Calculated properties

1. CdAlInS4 in I-4: LDA+SOC (remark: doubtful: it includes the strain energy of another functional's geometry) formation energy per atom -0.75 eV per atom
2. zinc iridium fluoride ZnIrF<sub>6</sub> in R-3: GGA-PBEsol net magnetization 0.12 μB per atom
3. tin cadmium sulfide SnCdS<sub>2</sub> in C2: PBEsol+SOC calculated direct gap E<sub>g</sub>,dir 1.076 eV
4. KRb3H4Po4 in Imm2: vdW-DF-cx electronic DOS in a window of about ±0.4 eV centered on the Fermi energy 0.425 states/eV per atom
5. AuSn in P21/m: HSE formation energy per atom -0.09 eV per atom [experimental value: AuSn (P63/mmc): formation enthalpy -30.5 kJ/mol (at 273 K, by metal solution calorimetry)]
6. Y-Zn-Ru compound YZn<sub>3</sub>Ru<sub>2</sub> in Cmmm: GGA-PBEsol formation energy per atom -0.19 eV per atom
7. GaV<sub>4</sub>GeC<sub>2</sub> in P-6m2: HSE average volume per atom 11.5 Å3/atom
8. magnesium zinc oxide Mg<sub>3</sub>Zn<sub>4</sub>O<sub>7</sub> in R3m: GGA-PBEsol elastic tensor component C<sub>13</sub> 85.44 GPa, elastic tensor component C<sub>33</sub> 224.2 GPa, elastic tensor component C<sub>44</sub> 35.86 GPa, Poisson's ratio ν<sub>H</sub> in the Hill approximation 0.357, v<sub>L</sub> (polycrystal) 6.504 km/s, shear sound speed (polycrystalline) 3.068 km/s
9. Sr-Y-Al compound SrYAl<sub>4</sub> in F-43m: r²SCAN+SOC electronic DOS in a window of about ±0.2 eV centered on the Fermi energy 0.542 states/eV per atom
10. InCdPS in R3m, +2.4% uniaxial strain along [0001], other dimensions held: HSE calculated direct gap E<sub>g</sub>,dir 1.389 eV
11. scandium indium yttrium nitride ScIn<sub>2</sub>YN<sub>4</sub> in C2/m: PET-OMat-S (machine-learned potential) G<sub>H</sub> 82.38 GPa, E<sub>VRH</sub> 210.9 GPa, Poisson's ratio ν<sub>H</sub> in the Hill approximation 0.280, v<sub>L</sub> (polycrystal) 6.363 km/s, shear sound speed (polycrystalline) 3.518 km/s, Θ<sub>D</sub> (elastic) 495.2 K
12. ZnCd2HgS4 in P-42m: WC calculated band gap E<sub>g</sub> 0.70 eV